Calculated properties

BaScGeF (P4/nmm, No. 129) (+2% biaxial strain parallel to (110)) was studied in DD-r²SCANH, where its calculated minimum direct band gap equals 1.658 eV.
Within DFT (PBEsol), the magnesium yttrium iridium germanide MgYIr2Ge2 (P-3m1, No. 164) is found to have a cell volume per atom of 17 Å^3/atom.
Within DFT (r2SCAN), Pd2Ni4ZnCd5 (I4/mmm) (at 1.5 GPa) is found to have a lowest optical phonon frequency at Γ (imaginary shown as negative) of 74.77 cm^-1.
intermetallic YV2Ga2 (I4/mmm, No. 139) (under 15 GPa pressure) was studied in DFT (PBEsol), where its cell volume per atom equals 15 Å^3/atom.
Within LDA (VWN), the gold bismuth telluride AuBiTe2 (R-3m, No. 166) (constrained to the InBiTe2 lattice) is found to have a density of states within about 0.2 eV of the Fermi energy of 0.489 states/eV per atom and a Fermi velocity averaged over the Fermi surface of 6.380 10⁵ m/s.
Within DFT (PBEsol), the gold gallium telluride AuGaTe2 (I-42d, No. 122) ([110] axis strained uniaxially by +3.6%) is found to have a cell volume per atom of 30 Å^3/atom.
ordered Sn0.4Ge0.6Se0.2Te0.8 (Imm2, No. 44) was studied in DFT (PBEsol), where its cell volume per atom equals 27 Å^3/atom.
intermetallic TiCoNi (Imma, No. 74) was studied in DFT (r2SCAN) (remark: doubtful), where its cell volume per atom equals 12 Å^3/atom.
GeSe (germanium selenide) (P3m1, No. 156) was studied in hybrid DFT (HSE06), where its calculated minimum direct band gap equals 1.442 eV. Experiment gives GeSe (Pnma) a smallest direct gap of 1.15 eV (single crystal, room-temperature absorption).
Hf3NbC2N2 (P4/mmm, No. 123) was studied in DFT (r2SCAN), where its density of states within about 0.2 eV of the Fermi energy equals 0.284 states/eV per atom.
Within DFT (PBEsol), ordered KTaSe0.5S1.5 (P3m1, No. 156) is found to have a θ_D^el of 341.3 K.
PbGeSi4 (Cm) was studied in PET-OMat-S (machine-learned potential), where its VRH shear modulus G equals 39.30 GPa, its Hill-averaged Young's modulus equals 98.08 GPa, its ν_H equals 0.248, its longitudinal sound speed in the polycrystalline material equals 5.066 km/s, its transverse sound velocity v_t of the polycrystalline aggregate equals 2.933 km/s and its θ_D^el equals 337.1 K.
Within r²SCAN+rVV10, GaB3N3As (R3m, No. 160) (constrained to the AlB3N3As lattice) is found to have a density of states within about 0.2 eV of the Fermi energy of 0.084 states/eV per atom.
Within DFT (PBEsol), the niobium titanium silicide NbTiSi (Fmmm, No. 69) (remark: without LO-TO splitting) is found to have a highest Γ-point phonon frequency of 439 cm^-1.
Within hybrid DFT (HSE06), intermetallic Mg6Ir2Au (P-3m1, No. 164) is found to have a lowest optical phonon frequency at Γ (imaginary shown as negative) of 39.04 cm^-1.
Within PET-OMAD-S (machine-learned potential), intermetallic TiTaMoAl (Cmm2, No. 35) is found to have a cell volume per atom of 16 Å^3/atom.
Within r²SCAN+D3(BJ), InSiTe2S (C2, No. 5) (under 0.5 GPa pressure) is found to have a lowest optical phonon frequency at Γ (imaginary shown as negative) of 41.02 cm^-1.
Within PET-OMat-S (machine-learned potential), ordered Sn0.25Si0.75 (Pmmn, No. 59) ([010] axis strained uniaxially by -3%) is found to have an E_strained − E_unstrained of 8.494 meV/atom and a uniaxial stress (+ tensile, − compressive) of -3.780 GPa.
Within PET-OMat-S (machine-learned potential), AsO2 (C2/c) is found to have a mean phonon thermal conductivity κ_ph at a temperature of 300 K of 5.695 W/mK and an average lattice thermal conductivity of the isotopically pure crystal at 300 K of 5.696 W/mK.
Within DFT (r2SCAN), intermetallic LaAu2ZnGa2 (P-3m1, No. 164) is found to have a formation enthalpy of -0.6 eV/atom.
Within DFT (PBEsol), intermetallic IrAl3 (P2/c, No. 13) is found to have an electron-phonon resistivity at 300 K of 20 uOhm cm.
ordered Mg0.25Zn0.75Se0.75Te0.25 (Pmm2, No. 25) was studied in DFT (r2SCAN), where its lattice constant a equals 4.141 angstrom, its lattice parameter b equals 4.143 angstrom, its c-axis length equals 11.67 angstrom, its mass per unit volume equals 4.849 g/cm^3 and its average nearest-neighbor distance ⟨d_NN⟩ equals 2.508 angstrom.
Hg3Mg3S5Te (P3m1, No. 156) (constrained to the Cd3Mg3S5Te lattice) was studied in DFT (r2SCAN), where its average nearest-neighbor distance ⟨d_NN⟩ equals 2.508 angstrom and its mean bond length between the Hg site and its 4 nearest neighbours equals 2.627 angstrom.
Within rVV10, GaTe (gallium telluride) (R-3m, No. 166) ([11-20] axis strained uniaxially by -0.75%) is found to have a calculated bandgap of 0.0 eV. Measurements on unstrained GaTe (C2/m) find a band gap of 1.69 eV (298 K).
Ga3NPSb (P3m1, No. 156) was studied in DFT (PBEsol), where its bulk modulus B_0 equals 76 GPa.
Within DFT (r2SCAN), inverse Heusler Fe2CoSi is found to have a lowest optical phonon frequency at Γ (imaginary shown as negative) of 272.6 cm^-1.
NiSi (nickel monosilicide) (Imma, No. 74) (constrained to the NiAl lattice) was studied in HISS, where its calculated bandgap equals 0.0 eV. Measurements on unstrained NiSi (Pnma) find a band gap of 0 eV (metallic, no gap).
Within DFT (r2SCAN), ordered In0.25Ga0.25Al0.5N (R3m, No. 160) (-3.6% biaxial strain parallel to (0001)) is found to have a cell volume per atom of 11 Å^3/atom.
Within PET-OMat-S (machine-learned potential), the hafnium tantalum niobium nitride HfTaNb2N4 (P4mm, No. 99) is found to have an elastic modulus C44 of 54.53 GPa, a ν_H of 0.333, a longitudinal sound speed in the polycrystalline material of 6.205 km/s, a transverse sound velocity v_t of the polycrystalline aggregate of 3.104 km/s and a θ_D^el of 464.2 K.
V4SnB2Se (P-6m2, No. 187) (constrained to the V4SnC2Se lattice) was studied in hybrid DFT (HSE06), where its density of states within about 0.2 eV of the Fermi energy equals 0.403 states/eV per atom.
Within hybrid DFT (HSE06), intermetallic Au3Ag2 (C2/m, No. 12) (-1.2% biaxial strain parallel to (001)) is found to have a calculated bandgap of 0.0 eV.
Within PET-MAD-S 1.6 (machine-learned potential), the potassium gallium fluoride KGa2F7 (Cmmm, No. 65) is found to have a cell volume per atom of 12 Å^3/atom.